DFT results

Experiment gives CdTe (F-43m) a volume of 34.01 Å³/atom (diffraction) and a bulk modulus of 42 GPa (zincblende, powder, high-pressure XRD). According to AFQMC on the volume (with the RPA's size correction and r2SCAN's curve), zinc-blende CdTe in F-43m has a volume by AFQMC of 34.37 Å³ per atom and a bulk modulus by AFQMC of 46 GPa. At the r2SCAN+rVV10 level, InAlF$_4$ in P$\bar{4}$2$_1$m, No. 113 shows an energy of formation of -3.19 eV per atom. At the r2SCAN level, YbFe$_4$Ge$_2$ in P4$_2$/mnm, No. 136 shows a largest atomic moment of 2.71 μB, a magnetisation of 1.12 T, a size of the spin polarisation at Fermi level of 40 % and a lead of parallel spins over the best other order of 25 meV per magnetic atom. At the r2SCAN level, KNi$_2$VSe$_4$ in Pma2, No. 28 shows a density of 4.19 g/cm³, an energy above competing phases of 11 meV/atom, a cohesive energy of 3.90 eV/atom and a states at Fermi level of 0.40 per eV per atom.